| compound | symmetry | method | volume [Å³ per atom] | experimental value |
|---|---|---|---|---|
| PtPdLi2 | I4/mmm | r²SCAN+rVV10 | 13.4 | - |
| Pd4H3 | R-3m | DFT (PBEsol) | 9.4 | - |
| SnSc4N3 | P3m1 | r2SCAN meta-GGA | 14.1 | - |
| IrLaP | P2_13 | DFT (PBEsol) | 20.4 | - |
| Ba5CaC12O12N12 | R32 | r²SCAN+rVV10 | 12.9 | - |
| KC2N3 | P2/c | HSE06+D3 | 12.8 | KC2N3 (P21/c): volume 17.37 Å³/atom (diffraction) |
| BaRhH2 | Cmcm | r²SCAN+rVV10 | 16.6 | - |
| ScCoN | P4/mmm | DFT (PBEsol) | 11.8 | - |
| ZrO2 (zirconium(IV) oxide) | Pnma | DFT (PBE) | 12.2 | ZrO2 (P21/c): volume 11.74 Å³/atom (diffraction) |
| Re2ThSi2 | Imma | r2SCAN meta-GGA | 17.9 | - |
| Hf2Sc3Cs3S10 | Cm | r²SCAN+rVV10 | 27.5 | - |
| KBP2O7 | P-1 | r²SCAN+rVV10 | 13.9 | - |